Calculated properties

Al2NP [R3m], (11-20) surface, 10.3 Å film by PBE+D3 → ionisation energy 4.91 eV
(010) gamma-Y$_2$Si$_2$O$_7$ surface, t$_{film}$ = 5.4 Å by DFT-r2SCAN → ionisation energy 6.41 eV
delta-GaSe, 2D form, layer count 2 by HSE06@PBE → ionisation energy 5.86 eV [experiment: GaSe (P-6m2): ionisation energy 5.4 eV (ultraviolet photoemission in ultrahigh vacuum)]
2H-WS$_2$ [P6$_3$/mmc, #194], 2D form, 1 ML by rev-vdW-DF2 → ionisation energy 5.91 eV [experiment: WS2 (R3m): ionisation energy 5.74 eV (film, 1 layer)]